Calculated properties

- o-zirconium ruthenium phosphide: DFT (PBE) near-Fermi-level density of states (DOS, window half-width ≈ 0.4 eV) 0.549 states/eV per atom
- cubic zirconium(III) nitride (110), 11.4-Å-thick slab: MACE-MPA-0 (machine-learned potential) E_surf 2.41 J/m2
- HfZrN2 (P-6m2), neutral Hf-on-Zr antisite, 36-atom cell, from the pure elements: MACE-MPA-0 (machine-learned potential) formation energy -0.14 eV
- beta-stannous telluride (001), 6.3-Å-thick slab: HSE06 hybrid DFT calculated Eg^dir 0.819 eV; vs observed: bulk SnTe (rock salt, Fm-3m): band gap = 0.18 eV
- ZnMg₃Ge₄Te₁₂ (No. 6): DFT (PBEsol) average distance d_avg from Mg to the 5 nearest atoms 2.879 angstrom, average distance d_avg from Zn to the 5 nearest atoms 2.953 angstrom
- PdPtSe₂S₂ (No. 14): DFT (PBEsol) (remark: doubtful: the gap is so narrow that the bands may be inverted) directional harmonic mean hole mass ⟨1/mh*⟩⁻¹ 0.622 mₑ
- Ru2ZnGe (P4/mmm): SevenNet-l3i5 (machine-learned potential) (remark: without LO-TO splitting) highest Γ-point phonon frequency 224 cm^-1
- Zn2PBr (P2): DFT (PBEsol) V/N 20.8 Å³/atom
- Pd4S (P-421c), (100) surface, 10.4 Å film: DFT (PBE) avg. NN distance rNN 2.321 angstrom, film thickness (nucleus to nucleus) 9.245 angstrom, shortest interatomic distance 2.276 angstrom
- GaVSb (0001) (No. 151), 6.9-Å-thick slab: DFT (PBEsol) (remark: doubtful) avg. NN distance rNN 2.670 angstrom, film thickness (nucleus to nucleus) 5.252 angstrom, shortest interatomic distance 2.559 angstrom
- Nb₂CN (112̄0) (No. 156), 9.9-Å-thick slab: DFT (PBE) avg. NN distance rNN 2.023 angstrom, film thickness (nucleus to nucleus) 8.304 angstrom, shortest interatomic distance 1.980 angstrom
- ZrHf₃O₈ (No. 38), substitutional Ta on the Hf site (site 1 of 2), 1 of 6 replaced: vdW-DF-C09 total magnetic moment per cell 0.995 μB, maximum local spin moment 0.674 μB
- rhombohedral trinickel carbide (101̄0), 5.2-Å-thick slab: DFT (PBEsol) calculated band-gap energy 0.00 eV
- Ga₄InAs₅ (No. 44): DFT (PBE) (remark: without LO-TO splitting) highest Γ-point phonon frequency 249 cm^-1
- SnGePCl (Pmn21), sheet, 2 layers: DFT-LDA electron affinity (EA) 4.63 eV
- SbGaSe₂Te (No. 8), two-dimensional crystal, 1 layer thick: PBE+D3(BJ) (remark: doubtful) VBM depth below vacuum 4.74 eV